Simulation summary

Crystal & Space group & Case & Functional & Remark & Result & lab value \\
\hline
ZrWTe8 & P422 & - & SCAN & doubtful: it includes the strain energy of another functional's geometry & ΔE$_f$ -0.28 eV per atom & - \\
HfSnS$_2$Se$_2$ & - & atomically thin sheet & hybrid DFT (HSE06) & doubtful: the step to a band edge, which was taken from another method's bands, may not hold here & ionization energy 6.29 eV & - \\
Mg2STe & P4/mmm & at 8 GPa & DFT-PBEsol & - & calculated minimum vertical band gap 1.347 eV & - \\
Cd2ZnS2Se & Imm2 & -2.4% biaxial strain in the (010) plane & DFT-PBEsol & - & average volume per atom 23.2 Å3/atom & - \\
ZrP2S6 & Fdd2 & +2.4% biaxial strain in the (100) plane & DFT-PBE & - & hole conductivity effective mass (directional harmonic mean) 1.530 m_e & - \\
monoclinic gadolinium tantalate (GdTaO$_4$) & P2/c & +1.5% biaxial strain parallel to (100) & DFT-PBEsol & - & lattice parameter a 5.099 Å; lattice parameter b 5.558 Å; c-axis length 5.416 Å; ρ 8.769 g/cm^3; average nearest-neighbor distance 1.990 Å; distance from oxygen to the closest atom in its first coordination shell 1.878 Å & GdTaO4 (P2/c): a = 5.17 Å (on the paper's own axes) \\
KBaI3 & Pnma & - & DFT-PBE & - & hole conductivity effective mass (directional harmonic mean) 1.122 m_e; energy per atom referenced to the P4/mbm structure -57.98 meV per atom & - \\
monoclinic Ga$_6$PAs$_2$Sb$_3$ & Pm & +0.75% [001] uniaxial strain & DFT-PBE & - & strain energy E$_s$ 0.353 meV per atom; σ (uniaxial, tension positive) 0.660 GPa & - \\
cubic Mo$_4$GaTe$_8$ & F$\bar{4}$3m & +2% biaxial strain parallel to (001) & DFT-PBE & - & maximum atom-resolved spin moment 0.194 μ_B; strain energy E$_s$ 6.313 meV per atom; mean in-plane stress (negative in compression) 2.003 GPa & - \\
PbGeS$_2$Se$_2$ & - & atomically thin sheet, keeping the SnGeS$_2$Se$_2$ lattice & PBE+D3(BJ) & - & density of states N(E) averaged over approximately E$_F$ ± 0.2 eV 0.296 states/eV per atom & - \\
rhombohedral strontium titanate (SrTiO$_3$) & R3m & - & DFT-PBEsol & without LO-TO splitting & highest optical phonon frequency at Γ 544 cm⁻¹ & SrTiO3 (cubic perovskite, Pm-3m): highest zone-centre phonon = 546.1 cm⁻¹ (single crystal, 300 K, FTIR reflectivity) \\
MnPdOSe & Pm & on the lattice of CrPdOSe & DFT-PBEsol & - & density of states N(E) averaged over approximately E$_F$ ± 0.4 eV 0.555 states/eV per atom; maximum atom-resolved spin moment 2.976 μ_B & - \\
orthorhombic In$_5$GaN$_6$ & Pmm2 & - & DFT (r2SCAN) & - & average volume per atom 14.8 Å3/atom & - \\
rhombohedral InGaAs$_2$ & R$\bar{3}$m & - & DFT-PBEsol & - & density of states N(E) averaged over approximately E$_F$ ± 0.2 eV 0.575 states/eV per atom; Fermi-surface average of v$_F$ 7.615 10⁵ m/s & - \\
tetragonal La$_4$NiMn$_2$O$_{10}$ & I4/mmm & - & PBE+U & - & ΔE$_f$ -2.96 eV per atom & - \\
orthorhombic RuCoIrPtSi$_8$ & Pmm2 & - & DFT-PBEsol & - & ρ 7.365 g/cm^3; average nearest-neighbor distance 2.359 Å; lattice parameter a 3.857 Å; lattice parameter b 5.931 Å; c-axis length 7.609 Å; average distance from the Pt site to its 8 nearest neighbors 2.506 Å & - \\